Q: What does HSE06 give for CrB-type GeY (-1.6% isotropic strain within the (001) plane) (remark: without LO-TO splitting)?
A: The top optical phonon is 225 cm-1.

Q: What does PBEsol give for Ru2Ge3 (P-4c2) (at 6 GPa) (remark: without LO-TO splitting)?
A: The top optical phonon is 352 cm-1.

Task: estimate the PET-MAD-S 1.6 (machine-learned potential) result for AgCl$_{3}$Li$_{2}$ (Immm) (remark: without LO-TO splitting).
Answer: top optical phonon 388 cm-1

Task: estimate the PET-OMat-S (machine-learned potential) result for CsNa2Sc3Se6 (Cm) (remark: without LO-TO splitting).
Answer: top optical phonon 272 cm-1

Task: estimate the r2SCAN+D3(BJ)-ATM result for CdMg$_{2}$O$_{4}$Zn (P$\bar{4}$2m) (remark: without LO-TO splitting).
Answer: top optical phonon 540 cm-1

Q: What does PBEsol give for MoSnY (P4/nmm) (remark: without LO-TO splitting)?
A: The top optical phonon is 229 cm-1.

Q: What does PBEsol give for CoCrFePb (F$\bar{4}$3m) (remark: without LO-TO splitting)?
A: The top optical phonon is 220 cm-1.

Task: estimate the SevenNet-l3i5 (machine-learned potential) result for delta-AuSn (P63/mmc) (+3% uniaxial strain along [1-100]) (remark: without LO-TO splitting).
Answer: top optical phonon 109 cm-1

Task: estimate the PBEsol result for CSn$_{7}$ (P$\bar{4}$3m) (+1.5% shear, axes [001] and [110]) (remark: without LO-TO splitting).
Answer: top optical phonon 437 cm-1

Task: estimate the r2SCAN result for KMg4P3 (R-3m) (remark: without LO-TO splitting).
Answer: top optical phonon 408 cm-1

Q: What does PBEsol give for LaP$_{2}$Y (P4/mmm) (remark: without LO-TO splitting)?
A: The top optical phonon is 278 cm-1.

Q: What does r2SCAN give for CaMgRb$_{2}$Sb$_{2}$ (P$\bar{4}$m2) (remark: without LO-TO splitting)?
A: The top optical phonon is 221 cm-1.

Q: What does r2SCAN give for CdO (R3m) (remark: without LO-TO splitting)?
A: The top optical phonon is 461 cm-1.
In experiments on CdO (rocksalt, Fm-3m), the highest zone-centre phonon is 262 cm⁻¹ (infrared measurements).

Q: What does LDA give for Te (R-3) (at 1 GPa) (remark: without LO-TO splitting)?
A: The top optical phonon is 128 cm-1.
Measurements on Te (trigonal, P3121) at ambient pressure find a highest zone-centre phonon of 140 cm⁻¹ (300 K, Raman scattering).

Q: What does PBEsol give for Cd$_{3}$S$_{2}$SnTe$_{2}$ (P3m1) (6 GPa) (remark: without LO-TO splitting)?
A: The top optical phonon is 296 cm-1.

Q: What does EAM (force field) give for CoCu$_{2}$Ni$_{3}$ (P3m1) (remark: without LO-TO splitting)?
A: The top optical phonon is 311 cm-1.